r²SCAN gives La2AlO4 (I4/mmm) a volume per atom of 12.8 Å3/atom.
r²SCAN gives Ga7Ge2 (Amm2) a volume per atom of 21.5 Å3/atom.
r²SCAN predicts that orthorhombic OsSTh$_2$ (Cmcm) has a volume per atom of 23.7 Å3/atom.
r2SCAN+U gives Ti3O5 (Cc) a volume per atom of 10.9 Å3/atom. In the lab, Ti3O5 (Cmcm) shows a volume of 10.77 Å³/atom (diffraction).
r²SCAN predicts that orthorhombic AsCs$_5$I$_3$K (Amm2) has a volume per atom of 58.9 Å3/atom.
r2SCAN+rVV10 gives tetragonal InTeZn (I4/mmm) a volume per atom of 28.9 Å3/atom.
r²SCAN predicts that monoclinic MoNi$_4$P (P2$_1$/m) has a volume per atom of 11.3 Å3/atom.
r2SCAN+rVV10 gives monoclinic C$_2$N$_4$Zr (C2/c) a volume per atom of 9.4 Å3/atom.
r²SCAN gives orthorhombic S$_5$SiSr$_2$Zn (Pbca) a volume per atom of 23.2 Å3/atom.
r²SCAN predicts that monoclinic InNb$_2$Sn (Pm) has a volume per atom of 21.0 Å3/atom.
r2SCAN+U+rVV10 gives Cu4GeO6 (C222) a volume per atom of 11.2 Å3/atom.
r²SCAN gives monoclinic CNiSr (C2/m) a volume per atom of 18.5 Å3/atom.
r2SCAN+rVV10 predicts that triclinic S$_5$TiY$_2$ (P1) (ISPIN = 1) has a volume per atom of 19.7 Å3/atom.
r²SCAN gives monoclinic Al$_2$CuGaO$_5$ (C2/m) a volume per atom of 10.1 Å3/atom.
r2SCAN+rVV10 gives monoclinic AsScSe$_2$V (P2$_1$/m) a volume per atom of 20.9 Å3/atom.
r²SCAN gives tetragonal Co$_3$V$_5$Y (I4/mmm) a volume per atom of 14.2 Å3/atom.
HSE06 gives orthorhombic LiN$_3$Si$_2$ (Cmc2$_1$) a volume per atom of 9.7 Å3/atom.
r²SCAN gives tetragonal LaMn$_2$N$_3$Ni (P4/nmm) a volume per atom of 12.3 Å3/atom.
r²SCAN predicts that triclinic MoO$_7$Pt$_2$ (P-1) has a volume per atom of 11.0 Å3/atom.
r2SCAN+rVV10 predicts that monoclinic BiGeSe$_4$ (P2$_1$/c) has a volume per atom of 28.4 Å3/atom.
r2SCAN+rVV10 predicts that NiSi2Se5F (Cmmm) has a volume per atom of 24.4 Å3/atom.
r²SCAN predicts that MnFeAl2 (Fm-3m) (no spin) has a volume per atom of 11.8 Å3/atom.
r2SCANh predicts that rhombohedral AlHf$_2$Ir$_2$LiMgSn (R3m) has a volume per atom of 16.3 Å3/atom.
r²SCAN gives Cs2NiO3 (Cmcm) a volume per atom of 22.2 Å3/atom.